First-principles data

EuHgSnS4 (space group Ama2) was studied in r2SCAN meta-GGA, where its N(E) within ~0.4 eV of EF equals 1.193 states/eV per atom, its spin polarization near the Fermi level equals 93.14 % and its largest on-site spin moment equals 6.877 μB.
A two-dimensional (2D) nanosheet of HfTe2 (space group R-3m) (2 ML) was studied in HSE12 (remark: doubtful), where its calculated direct gap Eg,dir equals 1.327 eV.
Within r2SCAN meta-GGA, 2H-Au(11-20) (thickness t = 4.3 Å) is found to have a calculated electronic band gap of 0.0 eV. Measurements on bulk Au (phase not stated) find a band gap of 0 eV (a metal, no gap).
Within optB88-vdW, the Cl_Se defect (site 1 of 5) in Hf4TaSe10 (space group P-3m1) (1/40 substitution) is found to have a N(E) within ~0.4 eV of EF of 0.259 states/eV per atom.
Within DFT (PBEsol), the Al_Ge defect (site 9 of 13) in Ge13Si3 (space group R3m) (1/39 substitution) (remark: doubtful: it relaxed to a cell whose proportions differ from the given one's by over 8%) is found to have a substitution energy E_sub of 0.3 eV.
Within SevenNet-l3i5 (machine-learned potential), K2AgSb (space group Cmcm) is found to have a V/N of 35 Å³ per atom. In the lab, K2AgSb (C2221) shows a volume of 33.97 Å³/atom (diffraction).
Within HISS, the Ti_i^× defect in Ba2TiSnO6 (space group Fm-3m) (40-atom simulation cell) (remark: doubtful: a hybrid seldom loses a moment, so this one has probably kept a false state from its start) is found to have a calculated maximum gap around the Fermi energy of 2.301 eV, a calculated occupied-unoccupied gap of 2.301 eV, a M_tot per cell of 0.000 μB and a largest on-site spin moment of 0.703 μB.
ZrTiFe4Zn40 (space group F-43m) was studied in r2SCAN meta-GGA, where its V/N equals 14 Å³ per atom.